First-principles data

Sb4O5Cl2 (P2_1/c) by r2SCAN+rVV10 -> Vzz at the Cl nucleus 4.65 ×10²¹ V/m², EFG asymmetry parameter η at the Cl site 0.68, abs(CQ) for Cl 9.18 MHz, highest NQR transition frequency for Cl 4.93 MHz
SrAu5Sn2 (Immm) by r2SCAN -> Au 5d PDOS per atom integrated over occupied states 9.7, centre of gravity of the occupied Au 5d states with respect to the Fermi energy -4.59 eV, Sn 5s PDOS per atom integrated over occupied states 1.7, centre of gravity of the occupied Sn 5s states with respect to the Fermi energy -7.56 eV, Sn 5p PDOS per atom integrated over occupied states 3.0, centre of gravity of the occupied Sn 5p states with respect to the Fermi energy -3.35 eV
GdClF2 (Cmcm) by r2SCAN -> paramagnetic Curie temperature θp 2.3 K
HfZn2Al5 (C2/m) by r2SCAN (remark: elastically unstable) -> elastic constant C11 144 GPa, elastic constant C12 42.0 GPa, elastic constant C13 57.3 GPa, elastic constant C22 211 GPa, elastic constant C23 42.5 GPa, elastic constant C33 153 GPa
Sr5Ca3Mn3Ti5O24 (P1) by HSE06 -> theoretical minimum direct energy gap 2.26 eV
Y2GeSi (Amm2) by r2SCAN -> Si 3p PDOS per atom integrated over occupied states 2.9, centre of gravity of the occupied Si 3p states with respect to the Fermi energy -2.87 eV
ZrV2Mo (Immm) by r2SCAN -> enthalpy of formation 0.09 eV atom⁻¹
Fe3Al2Si4 (Cmcm) by r2SCAN -> volume per atom 12.2 Å³/atom [measured: volume = 12.81 Å³/atom (293 K, diffraction)]
Nb7Pt (R-3m) by r2SCAN -> Im ε_inter at ħω = 3 eV 18, Im ε_inter at ħω = 5 eV 16
Tl6SeI4 (thallium selenoiodide) (P4/mnc) by r2SCAN+rVV10 -> energy separation ΔE to the next valence band 0.33 eV
SrLaPdAg (Amm2) by r2SCAN -> theoretical energy band gap 0.00 eV
CaLa12Y3 (P4/mmm) by r2SCAN -> shortest La–Y distance 3.73 Å, nearest-neighbour La–La distance 3.75 Å, shortest Ca–La distance 3.77 Å